{"compound": "Sr4ZrN4", "space_group": "P-1", "method": "HSE06 hybrid DFT", "calculated direct band gap [eV]": 1.92}
{"compound": "monoclinic In2Se3Zr", "space_group": "P21/m", "method": "HSE06 hybrid DFT", "calculated direct band gap [eV]": 0.47}
{"compound": "trigonal AlGeO3", "space_group": "P-31m", "method": "r²SCANh", "calculated direct band gap [eV]": 5.04, "calculated band gap with SOC [eV]": 5.05, "ρ [g/cm^3]": 4.24, "formation energy with respect to competing phases [meV atom⁻¹]": 22}
{"compound": "SrSn3Se4", "space_group": "Pm", "method": "HSE06 hybrid DFT", "calculated direct band gap [eV]": 0.96, "calculated band gap with SOC [eV]": 0.84}
{"compound": "BaGa2Se4", "space_group": "Cccm", "method": "HSE06 hybrid DFT", "calculated direct band gap [eV]": 2.92}
{"compound": "monoclinic Cu2O2Pb", "space_group": "C2/c", "experiment": "band gap 1.7 eV (powder, optical measurement)", "method": "HSE06 hybrid DFT", "calculated direct band gap [eV]": 1.72}
{"compound": "cubic Cl8Tl6Zn", "space_group": "Fm-3m", "method": "HSE06 hybrid DFT", "calculated direct band gap [eV]": 3.58, "calculated band gap with SOC [eV]": 3.37, "ρ [g/cm^3]": 5.02, "formation energy with respect to competing phases [meV atom⁻¹]": 41}
{"compound": "monoclinic Cu6Mn9O20", "space_group": "C2/m", "method": "r²SCAN+U", "calculated direct band gap [eV]": 0.35}
{"compound": "monoclinic InNbO4", "method": "HSE06 hybrid DFT", "calculated direct band gap [eV]": 5.02, "calculated band gap with SOC [eV]": 4.86, "ρ [g/cm^3]": 6.26, "formation energy with respect to competing phases [meV atom⁻¹]": -42}
{"compound": "cubic CuLi2Sb", "space_group": "F-43m", "method": "HSE06 hybrid DFT", "calculated direct band gap [eV]": 1.93}
{"compound": "ZrCuSiAs-type AsLaOZn", "experiment": "band gap 1.5 eV (tetragonal ZrCuSiAs-type, quoted from earlier work)", "method": "HSE06 hybrid DFT", "calculated direct band gap [eV]": 1.31}
{"compound": "rhombohedral SSe4Zn5", "space_group": "R3m", "experiment": "ZnS0.2Se0.8 (P63mc): band gap 2.84 eV (nanostructure, UV-vis absorption edge)", "method": "HSE06 hybrid DFT", "calculated direct band gap [eV]": 2.50}
{"compound": "orthorhombic Ba2BiInS5", "space_group": "Cmc21", "method": "r²SCAN+rVV10", "calculated direct band gap [eV]": 2.22}
{"compound": "trigonal MgO5Zn4", "space_group": "P3m1", "experiment": "Zn0.8Mg0.2O (alloy, Fm-3m): smallest direct gap 4.73 eV (film, abstract says band gap)", "method": "r2SCAN meta-GGA", "calculated direct band gap [eV]": 1.45}
{"compound": "chalcopyrite BeSb2Si", "method": "HSEsol", "calculated direct band gap [eV]": 1.26, "calculated band gap with SOC [eV]": 0.65, "ρ [g/cm^3]": 4.89, "formation energy with respect to competing phases [meV atom⁻¹]": 27}
{"compound": "Mg2CdTe3", "space_group": "Cc", "method": "HSE06 hybrid DFT", "calculated direct band gap [eV]": 2.71}